First-principles data

## Nb3Cu (space group P4/nmm)
r2SCAN meta-GGA results
ΔHf: 0.03 eV/atom

## TlCuO (space group I41/acd)
r²SCAN+U results
ΔHf: -0.61 eV/atom

## Pb2TiVO6 (space group Ima2)
r²SCAN+U results
ΔHf: -2.23 eV/atom

## Pt2ThSe4 (space group I41/a)
r²SCAN+D4 results
ΔHf: -1.04 eV/atom

## Be4TeO7 (space group P63mc)
HSEsol results
ΔHf: -2.33 eV/atom

## Cu2MgGeO4 (space group P2/m)
DFT (PBEsol) results
ΔHf: -1.52 eV/atom

## Zr5Al3C7 (space group P3m1)
r2SCAN meta-GGA results
ΔHf: -0.75 eV/atom

## Cu2CdGeTeSe3 (space group Cm)
r²SCAN+rVV10 results
ΔHf: -0.34 eV/atom

## LiCu2PSe4 (space group I-42m)
r2SCAN meta-GGA results
ΔHf: -0.44 eV/atom

## Lu3Mg2N4 (space group R-3m)
DFT (PBEsol) results
ΔHf: -1.38 eV/atom

## HfNb2Cu (space group P42/mmc)
r2SCAN meta-GGA results
ΔHf: 0.07 eV/atom

## Mg2Si (space group R-3)
r2SCAN meta-GGA results
ΔHf: 0.01 eV/atom
measured: Mg2Si (Fm-3m): formation enthalpy = -67 kJ/mol

## CoTiO3 (space group R3c)
r2SCAN meta-GGA results
ΔHf: -2.45 eV/atom
measured: CoTiO3 (trigonal, R-3): formation enthalpy = -1207.5 kJ/mol (298 K)

## V5PS3 (space group Cm)
r2SCAN meta-GGA results
ΔHf: -1.01 eV/atom

## AsOCl (space group P212121)
r²SCAN+D4 results
ΔHf: -1.12 eV/atom

## Y3BiSb2 (space group Immm)
r2SCAN meta-GGA results
ΔHf: -1.31 eV/atom

## Au4Sn (space group R-3m)
vdW-DF-cx results
ΔHf: -0.02 eV/atom

## ScVB4 (space group P6/mmm)
r2SCAN meta-GGA results
ΔHf: -0.88 eV/atom

## Pd2Ga2O7 (space group C2/m)
r2SCAN meta-GGA results
ΔHf: -1.18 eV/atom

## LiCaAlSb2 (space group P3m1)
HSE06 hybrid DFT results
ΔHf: -0.71 eV/atom

## MgSi4C4 (space group R-3m)
r2SCAN meta-GGA results
ΔHf: -0.21 eV/atom

## ordered Sr0.25Ca0.75SnO3 (space group Pm)
r2SCAN meta-GGA results
ΔHf: -2.49 eV/atom

## calcite-type GaBO3
r²SCAN+rVV10 results
ΔHf: -2.40 eV/atom

## Cu2Ag6Zn3Si2 (space group I-43m)
r2SCAN meta-GGA results
ΔHf: 0.04 eV/atom

## HfPo2O6 (space group Immm)
HSE06 hybrid DFT results
ΔHf: -1.72 eV/atom

## MgSnN2 (space group Pna21)
HSE06 hybrid DFT results
ΔHf: -0.36 eV/atom

## ordered Mg0.5Zn0.5As (space group Pca21)
r²SCAN+rVV10 results
ΔHf: -0.38 eV/atom

## TiTaCN (space group P4/mmm)
r2SCAN meta-GGA results
ΔHf: -1.26 eV/atom

## Bi2SeS2 (space group Pnma)
r2SCAN meta-GGA results
ΔHf: -0.42 eV/atom

## RbCuSe (space group P63/mmc)
r²SCAN+rVV10 results
ΔHf: -0.78 eV/atom

## LuHfIrPtSb2 (space group R3m)
r²SCAN+rVV10 results
ΔHf: -1.14 eV/atom

## V-phase Sc2AlSi2
r2SCAN meta-GGA results
ΔHf: -0.74 eV/atom